When Si2H2S3 in Pnma is calculated with HSE06+D3, the calculated smallest valence-to-conduction band separation at the same k-point is 4.76 eV, the density ρ is 1.91 g cm⁻³ and the formation energy ΔE_cp relative to the most competing phases is 46 meV per atom.
We ran hybrid DFT (HSE06) on MnSnO4 in P21/c and found that its calculated smallest valence-to-conduction band separation at the same k-point is 2.62 eV and its calculated band gap with SOC is 2.62 eV.
When orthorhombic hafnium(IV) nitride (Hf₃N₄) in Pnma, no. 62 is calculated with hybrid DFT (HSE06), the calculated smallest valence-to-conduction band separation at the same k-point is 1.87 eV and the calculated band gap with SOC is 1.83 eV. In experiments on Hf3N4 (cubic (c-Hf3N4), I-43d), the band gap is 1.8 eV. In experiments on Hf3N4 (cubic Th3P4 type, I-43d), the band gap is 1.8 eV (nearly direct; spectroscopy combined with theory, soft X-ray spectroscopy).
When BaNb2O4 in Cmm2 is calculated with hybrid DFT (HSE06), the calculated smallest valence-to-conduction band separation at the same k-point is 1.34 eV.
When orthorhombic CaHfO3 in Pnma is calculated with hybrid DFT (HSE06), the calculated smallest valence-to-conduction band separation at the same k-point is 6.15 eV, the density ρ is 6.96 g cm⁻³ and the formation energy ΔE_cp relative to the most competing phases is -34 meV per atom.
When tetragonal vanadium dioxide (VO₂) in P4/nmm, no. 129 is calculated with DFT (r2SCAN), the calculated smallest valence-to-conduction band separation at the same k-point is 1.55 eV.
We ran hybrid DFT (HSE06) on orthorhombic molybdic oxide (MoO₃) in Pnma, no. 62 and found that its calculated smallest valence-to-conduction band separation at the same k-point is 4.47 eV, its density ρ is 4.09 g cm⁻³ and its formation energy ΔE_cp relative to the most competing phases is 25 meV per atom. In experiments on it, the density is 4.7 g/cm³ (given as relative density). In experiments on MoO3 (orthorhombic alpha-MoO3, Pnma), the smallest direct gap is 3.2 eV (nanostructure, diffuse reflectance spectroscopy).
We ran hybrid DFT (HSE06) on ThSn2O4 in I4/mmm and found that its calculated smallest valence-to-conduction band separation at the same k-point is 2.26 eV.
When monoclinic Au₂MgP₂S₆ in C2, no. 5 is calculated with r2SCANh, the calculated smallest valence-to-conduction band separation at the same k-point is 2.69 eV, the density ρ is 4.40 g cm⁻³ and the formation energy ΔE_cp relative to the most competing phases is 17 meV per atom.
We ran hybrid DFT (HSE06) on monoclinic CuGaS₃SeSn in C2/m, no. 12 and found that its calculated smallest valence-to-conduction band separation at the same k-point is 1.53 eV, its calculated band gap with SOC is 1.36 eV, its density ρ is 5.03 g cm⁻³ and its formation energy ΔE_cp relative to the most competing phases is 84 meV per atom.
When orthorhombic I₃InSn in Pnma, no. 62 is calculated with hybrid DFT (HSE06), the calculated smallest valence-to-conduction band separation at the same k-point is 2.55 eV and the calculated band gap with SOC is 2.24 eV.
We ran hybrid DFT (HSE06) on orthorhombic zinc diiodide (ZnI₂) in Fdd2, no. 43 and found that its calculated smallest valence-to-conduction band separation at the same k-point is 4.28 eV and its calculated band gap with SOC is 3.94 eV. In the lab, ZnI2 (I41/acd) shows a band gap of 4.75 eV.
When orthorhombic Se₃SnTh in Cmcm, no. 63 is calculated with hybrid DFT (HSE06), the calculated smallest valence-to-conduction band separation at the same k-point is 0.90 eV and the calculated band gap with SOC is 0.82 eV.
When CuPt-ordered AsGa₂P is calculated with hybrid DFT (HSE06), the calculated smallest valence-to-conduction band separation at the same k-point is 1.86 eV and the calculated band gap with SOC is 1.76 eV. As measured, GaP0.5As0.5 (alloy, F-43m) has a smallest direct gap of 2.04 eV (polycrystal, 1e+17 carriers per cm³, 300 K, electroreflectance) and a band gap of 2.05 eV.
We ran DFT (r2SCAN) on monoclinic AlBeGaGeN₄ in Pc, no. 7 and found that its calculated smallest valence-to-conduction band separation at the same k-point is 3.84 eV.
When rhombohedral Rh₂S₃Sn₃ in R3̄, no. 148 is calculated with hybrid DFT (HSE06), the calculated smallest valence-to-conduction band separation at the same k-point is 1.10 eV.